DFT results

formula, space group, system, method, remark, result, experiment
LiGaSiO4, I212121, at 3 GPa, r2SCAN, -, average electron effective mass 0.44 m₀, -
GeSi2O6, "C222, #21", "+1.6% biaxial strain in the (010) plane, other dimensions held", PBEsol+D3(BJ), -, average electron effective mass 0.56 m₀, -
Pb2GeSTe2, "P3m1, #156", -, PET-MAD-S 1.6 (machine-learned potential), -, volume 30.3 Å^3/atom, -
KLaTi2O6, "P4/mmm, #123", -, WC, doubtful: it includes the strain energy of another functional's geometry, configurational energy (Amm2 ordering taken as zero) 17.89 meV per atom, -
BiSbTe3, -, sheet, SevenNet-l3i5 (machine-learned potential), -, formation energy -0.19 eV atom⁻¹, -
NaLiCu2Se2, "P4mm, #99", -, PET-OMat-S (machine-learned potential), -, volume 18.0 Å^3/atom, -
TiNbRuAl, "F-43m, #216", -, PBE, -, density of electronic states g(E) within roughly 0.2 eV on either side of the Fermi level 1.364 states/eV per atom; average band velocity magnitude at EF 2.393 10⁵ m/s, -
Ba, Im-3m, -, PBEsol, -, elastic stiffness c44 11.28 GPa; Voigt-Reuss-Hill Poisson ratio ν_VRH 0.219; longitudinal sound velocity vl (polycrystalline) 2.136 km/s; polycrystalline transverse sound velocity 1.282 km/s; Debye temperature from elastic constants 108.8 K, "C44 = 9.5 GPa (single crystal), Poisson's ratio = 0.276 (bcc (A2)), longitudinal speed of sound = 2080 m/s, or 2.08 km/s (bcc, 293 K), transverse speed of sound = 1.28 km/s, Debye temperature = 113 K"
NaLiFe2F6, "Amm2, #38", -, PET-OMat-S (machine-learned potential), doubtful: it relaxed to a cell whose proportions differ from the given one's by over 8%, lowest ω_opt(Γ) (< 0 if imaginary) -142.5 cm⁻¹, -
Chevrel phase Mo6CaS8, -, -, PBE, -, computed bandgap 0.00 eV, "band gap = 0 eV (Chevrel phase, a metal, no gap)"
rock-salt PbS, -, -, optB88-vdW, -, average electron effective mass 0.16 m₀, "electron mass = 0.16 m_e (300 K, n-type, 1-17e17 cm-3, apparent Faraday mass assuming spherical energy surfaces, Faraday rotation)"
W2Mo2S7Se, -, "sheet, +0.5% biaxial strain in its plane", GFN1-xTB (tight binding), -, harmonic average of the effective mass of holes over crystal directions 1.188 m₀; E(ε) − E(0) 0.575 meV per atom; mean in-plane 2D stress (positive = tensile) 0.592 N/m, -
HfZrC2O8, I-4m2, at 1.5 GPa, PBEsol, -, average electron effective mass 1.66 m₀, -
ScInAl2O6, "P-3m1, #164", at 9 GPa, HSE06, -, computed minimum direct band gap 5.133 eV, -
2H-SiC, "P63mc, #186", -1.2% biaxial strain in the (10-10) plane, PBEsol, -, volume 10.2 Å^3/atom, unstrained SiC (P63mc): volume = 10.34 Å³/atom (diffraction)
CsBaBr3, "Pnma, #62", on the lattice of CsPbBr3, HSE06@PBE, -, computed minimum direct band gap 5.470 eV, -
ZnCl2, -, "sheet, +1% biaxial strain in its plane", PBE, -, electron affinity (EA) 3.52 eV, -
TlCl, "Fm-3m, #225", +0.75% uniaxial strain along [001], PBE, -, E(ε) − E(0) 0.156 meV per atom; tension-positive uniaxial stress 0.244 GPa, -
NbW3S7Se, "Pm, #6", -, GFN1-xTB (tight binding), -, volume 17.0 Å^3/atom, -
MnCoNi6, "R-3m, #166", at 16 GPa, r2SCAN, -, density of electronic states g(E) within roughly 0.2 eV on either side of the Fermi level 0.962 states/eV per atom; electron spin polarization in an energy window around EF -68.81 %; maximum spin magnetic moment on a single atom 3.316 μB, -
In4B2P3Sb2As, "Cm, #8", -, PET-OMAD-S (machine-learned potential), -, formation energy 0.07 eV atom⁻¹, -
orthorhombic GeS, -, -1.2% biaxial strain in the (100) plane, GLLB-SC, -, average electron effective mass 0.27 m₀, -
In2Ga3AlAs6, "P3m1, #156", -, r2SCAN, -, computed minimum direct band gap 0.282 eV, -
KGeAsCl2, "P-6m2, #187", at 1.5 GPa, PBEsol, -, volume 27.1 Å^3/atom, -